Computed values

At the DFT-r2SCAN level, NaCaCu2H6 (space group P4/mmm) shows a bulk modulus of 75 GPa.

At the phonons at Γ and the response to a field (r2SCAN+rVV10) level, ScTlSe2 (space group P6_3/mmc, hexagonal) (temperature: 300, bands: hse06, carriers: electrons, doping: 19) shows a static permittivity, as AMSET was given it of 24.9 and a polar phonon's effective energy of 23 meV.

At the DFT-r2SCAN level, Sc2TlPS2 (space group P-3m1, trigonal) shows a net moment of 0.00 μB per atom.

At the r2SCAN+rVV10 level, Ga14Au8K (space group P-3m1, trigonal) shows a density of 9.34 g/cm³, an energy above competing phases of 38 meV/atom, a cohesive energy of 3.41 eV/atom and a states at Fermi level of 0.29 per eV per atom.

At the r2SCAN+rVV10 level, the (11-20) surface of ScZrTi (space group P-6m2) shows a work function of 4.05 eV.

At the DFT-r2SCAN level, the AlIn2F9(01-11) surface (space group P321, trigonal) shows a surface energy of 0.86 J/m².

According to DFT-HSE06, ordered Sr2Ge0.5Si0.5B2O7 (space group P1, triclinic) has a calculated band gap of 6.02 eV.

At the DFT-r2SCAN level, Ac2Sb3S2 (space group Cmcm, orthorhombic) shows a volume of 29.6 Å³ per atom.

At the r2SCAN+rVV10 level, AlYS3 (space group Pnma, orthorhombic) shows a volume of 19.0 Å³ per atom.

At the DFT-PBEsol level, HfTb3S6 (space group Pnnm, orthorhombic) shows an energy to lift an f electron into the empty bands, in the Hubbard-I limit of 3.6 eV.

According to DFT-r2SCAN, Co4MgY (space group F-43m, cubic) has a net moment of 0.93 μB per atom.

According to isotropic Eliashberg theory in r2SCAN, Zr3ON3 (space group I-43m, cubic) (spin-orbit: if heavy) has a superconducting temperature by isotropic Eliashberg theory of 8.5 K.

At the Boltzmann equation in the hybrid HSE06 level, HfV3O8 (space group Pc) (temperature: 300) (remark: without scattering by spins) shows a mean lattice thermal conductivity at 300 K by the Boltzmann equation in HSE06 of 3.69 W/(m K), a lattice thermal conductivity in its worst direction at 300 K by the Boltzmann equation in HSE06 of 3.15 W/(m K) and a ratio of the best direction's lattice thermal conductivity to the worst's at 300 K by the Boltzmann equation in HSE06 of 1.39.

At the r2SCAN+rVV10 level, SeO2 (space group P212121) shows a highest vibration at Γ, without the longitudinal shift of 957 cm⁻¹, a strongest Raman line between 700 and 1400 cm⁻¹ of 899 cm⁻¹, a scattering efficiency of the strongest Raman line between 700 and 1400 cm⁻¹ of 919.7 10⁻⁹ per cm and steradian, a share of the strongest Raman line between 700 and 1400 cm⁻¹ in the spectrum's area of 28 % and a scattering efficiency of all the Raman lines between 700 and 1400 cm⁻¹, longitudinal ones aside of 982.5 10⁻⁹ per cm and steradian.

According to DFT-r2SCAN, AlFeN2 (space group Pna2_1, orthorhombic) has a density of 4.23 g/cm³, an energy above competing phases of 62 meV/atom and a cohesive energy of 5.29 eV/atom.

At the r2SCAN+rVV10 level, K3SbTe3 (space group P2_13, cubic) shows a change of the mean refractive index with pressure of 97.84 10⁻³ per GPa, a largest stress-optic coefficient of 52.01 per TPa, a largest acousto-optic figure of merit for longitudinal sound of 226.52 10⁻¹⁵ s³/kg and a largest Brillouin figure n⁷p²/ρv of 1312 10⁻⁹ m² s/kg.

At the DFT-r2SCAN level, GaGeCN (space group P3m1, trigonal) shows a volume of 11.7 Å³ per atom.

At the r2SCAN+U level, MoF3 (space group P6_322, hexagonal) shows a shear modulus of 27 GPa and a Young's modulus of 72 GPa.

According to DFT-r2SCAN, LaSi3N5 (space group P212121) has a calculated band gap of 3.69 eV. As measured, it has an optical gap of 4.5 eV (as the onset of absorption, at an unstated temperature, by diffuse reflectance).

At the DFT-PBEsol level, ZrRhSi (space group P-62m) shows a bulk modulus of 199 GPa.

According to r2SCAN+rVV10, from the Fermi surface, Ge2OF5 (space group C2, monoclinic) has a mean plasma frequency of 3.58 eV.

At the r2SCAN+D4 level, rhombohedral BN shows a density of 2.32 g/cm³ and an energy above competing phases of -1227 meV/atom. As measured, it has a density of 2.29 g/cm³ (r-BN).

According to r2SCAN+U, VO2 (space group P4/nmm, tetragonal) has a net moment of 0.00 μB per atom.

At the DFT-r2SCAN level, V3AlC2 (space group P63/mmc) shows a bulk modulus of 211 GPa.